Calculated properties

DFT-PBE predicts that Co on the Cu site (site 1 of 2) in As1 Cu3 S4 (Pmn2₁, #31) (1 out of 12) has a M_tot per cell of 2.006 μB and a maximum atom-resolved spin moment of 1.635 μB.
PBE+D3(BJ) gives a two-dimensional (2D) nanosheet of As3 I3 Te2 W4 (Pm, #6) (N = 2 layers) (remark: doubtful) a work function Φ of 4.51 eV.
SevenNet-l3i5 (machine-learned potential) predicts that As1 Cd1 Ge1 P1 (R3m, #160) (remark: without LO-TO splitting) has a highest-frequency Γ mode without LO–TO splitting of 334 cm-1.
CHGNet 0.3.0 (machine-learned potential) gives a two-dimensional (2D) nanosheet of In1 S1 Sb3 Se2 Te3 a mixing energy relative to isostructural InSb₃Se₃Te₃ and InSb₃S₃Te₃ sheets of -1.894 meV/atom.
DFT (LDA) gives the (100) surface of BaMnGe (P4/nmm) (3.9 Å film) (remark: doubtful: this method may have relaxed the cell to another structure than the given one) a work function Φ of 3.74 eV.
DFT-PBEsol predicts that MgAl₂O₄ spinel (Fd3̄m, #227) has a mean high-frequency relative permittivity of 3.084, a long-wavelength refractive index n_∞ averaged over polarisation directions of 1.756 and a birefringence Δn (n_e − n_o) of 0.000. When it is measured, the electronic permittivity is 2.95 (square of refractive index, labelled sodium D line) and the refractive index is 1.719 (spinel, at 589 nm, artificial).
MACE-MPA-0+D3(BJ) (machine-learned potential) predicts that ordered KTa₀.₅Nb₀.₅O₃ (R3m, #160) has an enthalpy of formation of -2.77 eV per atom.
PBE+D3(BJ) predicts that a sheet of Hf4ZrS10 (C2/m) (1 layer) has an average nearest-neighbor distance ⟨d_NN⟩ of 2.547 angstrom, a thickness between the outermost atoms of 2.925 angstrom, a cell parameter a of 3.627 angstrom and a b-axis lattice constant of 31.36 angstrom.
PET-MAD-S 1.6 (machine-learned potential) gives wurtzite GaP (P63mc) an enthalpy of formation of -0.51 eV per atom. In experiments on GaP (F-43m), the formation enthalpy is -103 kJ/mol (from red phosphorus, at 298 K, by solution calorimetry in liquid tin).
DFT-PBE predicts that ordered Sn₀.₂₅Si₀.₂₅Ge₀.₅O₂ (P2/m, #10) has an enthalpy of formation of -1.77 eV per atom.
r2SCAN+rVV10 predicts that O2 Sr1 Zr1 (R3m, #160) has an electron effective mass of 1.01 m₀.
HSE06@PBE predicts that a (001)-oriented film of ordered Hf₀.₅Zr₀.₅O₂ (film thickness ca. 8 Å, Miller indices {101} referred to the underlying tetragonal lattice) has a calculated band gap of 5.14 eV.
PET-OMat-S (machine-learned potential) gives a neutral Mn vacancy in CsCl-type MnHg (Pm-3m) (32-atom cell, Hg-rich) a formation energy E_f of 0.16 eV.
MACE-MPA-0 (machine-learned potential) predicts that a neutral vacant Ge site (site 1 of 5) in ordered Si₀.₅Ge₂.₅N₄ (Pm, #6) (28-atom supercell, referenced to the pure elements) has a formation energy E_f of 8.76 eV.
MACE-MPA-0 (machine-learned potential) gives neutral Ti on the Hf site (8-fold site) in ordered Hf₀.₇₅Ti₀.₂₅O₂ (I4̄2m, #121) (24-atom supercell, referenced to the pure elements) a formation energy E_f of 2.79 eV.
rVV10 gives Br on the Te site (site 2 of 3) in ordered BiSbSe₁.₅Te₁.₅ (R3m, #160) (1 out of 12) a ΔE_sub of -0.35 eV.
PBE0@PBE gives a (101̄0)-oriented film of As1 K1 Sn1 (thickness ≈ 7 Å) an EA of 2.27 eV.
DFT-PBE gives a Nb1 S2(001) slab (P4₂/mnm, #136) (9.9 Å thick) (remark: doubtful: it includes the strain energy of another functional's geometry) a surface energy of 0.66 J/m².
PBEsol+D3 predicts that Li2Zn2AsP (P-4m2) has a volume of 15.8 Å3/atom.
TPSS predicts that a two-dimensional (2D) nanosheet of gamma-InSe (R3m, #160) (layer count 1) has a calculated lowest direct band-gap energy E_dir of 1.827 eV. When bulk InSe (rhombohedral, R3m) is measured, the smallest direct gap is 1.35 eV.
DFT-PBE predicts that an Ag2 Cl5 Na3(112̄0) slab (R3̄m, #166) (8.1 Å thick) has an average nearest-neighbor distance ⟨d_NN⟩ of 2.657 angstrom, a film thickness t from the outermost nuclear positions of 6.271 angstrom and a shortest interatomic contact of 2.528 angstrom.
DFT-PBE gives the (11-20) surface of Pt3NiAl6 (P3m1) (6.2 Å film) (remark: doubtful: it includes the strain energy of another functional's geometry) a surface energy of 1.48 J/m².
DFT-PBE predicts that a Fe3 Re1(0001) slab (P6₃/mmc, #194) (4.0 Å thick) has a work function Φ of 5.06 eV.
rev-vdW-DF2 predicts that neutral H at an interstitial site in Ni2 Sb1 Te2 (P6₃/mmc, #194) (30-atom supercell, referenced to the pure elements) has a formation energy E_f of 0.81 eV.